Calculated properties

Bi₂Se₂IBr in Pm, no. 6, +0.8% uniaxial deformation along [001] by r2SCAN+D3(BJ) (remark: without LO-TO splitting) → highest Γ-point phonon frequency 179 cm-1
Zn₄VPN₆ in Cm, no. 8 by MACE-MPA-0 (machine-learned potential) (remark: without LO-TO splitting) → highest Γ-point phonon frequency 814 cm-1
AsSeCl in P2₁/m, no. 11 by LDA (remark: without LO-TO splitting) → highest Γ-point phonon frequency 275 cm-1
Pb₄CdSe₅ in R-3m, no. 166 by LDA (remark: without LO-TO splitting) → highest Γ-point phonon frequency 155 cm-1
CaMg₂CdO₄ in Cmmm, no. 65 by r2SCAN (remark: without LO-TO splitting) → highest Γ-point phonon frequency 585 cm-1
selenium dioxide (SeO₂) in Aea2, no. 41 by r2SCAN+D3(BJ) (remark: without LO-TO splitting) → highest Γ-point phonon frequency 928 cm-1
Ga3AlP2Sb2 in R3m, +1.2% uniaxial strain along [11-20] by PBEsol (remark: without LO-TO splitting) → highest Γ-point phonon frequency 426 cm-1
Be₂SnGeAs₄ in I-4, no. 82, -1% equibiaxial strain in (001) by HSE06 (remark: without LO-TO splitting) → highest Γ-point phonon frequency 564 cm-1
MgY2Al in Fm-3m by PET-OMAD-S (machine-learned potential) (remark: without LO-TO splitting) → highest Γ-point phonon frequency 236 cm-1
CdGa4Bi4O in R3m by r2SCAN (remark: without LO-TO splitting) → highest Γ-point phonon frequency 590 cm-1
Ir₂Ru in Immm, no. 71 by PBEsol (remark: without LO-TO splitting) → highest Γ-point phonon frequency 179 cm-1
ordered Sc₀.₅Al₀.₅N in P-4m2, no. 115, -2% equibiaxial strain in (001) by r2SCAN (remark: without LO-TO splitting) → highest Γ-point phonon frequency 694 cm-1
Ba₂SrSc in P4mm, no. 99 by PBEsol (remark: without LO-TO splitting) → highest Γ-point phonon frequency 149 cm-1
InAlB₂P₄ in Pmm2, no. 25 by PET-OMat-S (machine-learned potential) (remark: without LO-TO splitting) → highest Γ-point phonon frequency 639 cm-1
Mg₄GeS₅ in I4, no. 79 by PBEsol (remark: without LO-TO splitting) → highest Γ-point phonon frequency 290 cm-1
LuMoO₄Cl in P-1, no. 2 by B3LYP (remark: without LO-TO splitting) → highest Γ-point phonon frequency 973 cm-1
Pb₃CdS₂Se₂ in R3m, no. 160, [11-20], [1-100] shear strain component = +2.4% by PBEsol (remark: without LO-TO splitting) → highest Γ-point phonon frequency 229 cm-1
Ca₃SiO in Imma, no. 74, -2% equibiaxial strain in (001) by r2SCAN (remark: without LO-TO splitting) → highest Γ-point phonon frequency 427 cm-1
Pb₃Sn₂SeTe₄ in I4mm, no. 107 by r2SCAN (remark: without LO-TO splitting) → highest Γ-point phonon frequency 135 cm-1
Nb₂Ni₃Co in R-3m, no. 166 by PBEsol (remark: without LO-TO splitting) → highest Γ-point phonon frequency 397 cm-1
V4Rh4Ga2BiSb in I-4, on the lattice of Nb4Rh4Ga2BiSb by PET-MAD-S 1.6 (machine-learned potential) (remark: without LO-TO splitting) → highest Γ-point phonon frequency 237 cm-1
magnesium germanium nitride (MgGeN₂) in I-42d, no. 122 by PBEsol (remark: without LO-TO splitting) → highest Γ-point phonon frequency 737 cm-1
PbCdSn₂Te₄ in P2/m, no. 10, -0.8% uniaxial deformation along [001] by r2SCAN (remark: without LO-TO splitting) → highest Γ-point phonon frequency 116 cm-1
TaNi₂Al in P4/mmm, no. 123 by r2SCAN (remark: without LO-TO splitting) → highest Γ-point phonon frequency 326 cm-1
Ni₅Ag₃ in Cmmm, no. 65 by PBEsol (remark: without LO-TO splitting) → highest Γ-point phonon frequency 259 cm-1
NaCaTeI in R3m by PET-OMAD-S (machine-learned potential) (remark: without LO-TO splitting) → highest Γ-point phonon frequency 195 cm-1
InGaAl₂Sb₂As₂ in Cm, no. 8, +3.6% uniaxial deformation along [010] by r2SCAN (remark: without LO-TO splitting) → highest Γ-point phonon frequency 335 cm-1
MoSi2-type Ti₂Pd by PBEsol (remark: without LO-TO splitting) → highest Γ-point phonon frequency 316 cm-1
Al₂SiS in I-42d, no. 122, +1% uniaxial deformation along [100] by PBEsol (remark: without LO-TO splitting) → highest Γ-point phonon frequency 464 cm-1
Cs3FBr2 in P-3m1 by r2SCAN (remark: without LO-TO splitting) → highest Γ-point phonon frequency 158 cm-1
Mg2SeTe in R-3m by PET-MAD-S 1.6 (machine-learned potential) (remark: without LO-TO splitting) → highest Γ-point phonon frequency 309 cm-1
anatase titanium dioxide in I4₁/amd, no. 141 by PET-OMat-S+D3(BJ) (machine-learned potential) (remark: without LO-TO splitting) → highest Γ-point phonon frequency 619 cm-1; vs measured: highest zone-centre phonon = 639 cm⁻¹ (anatase, powder, Raman)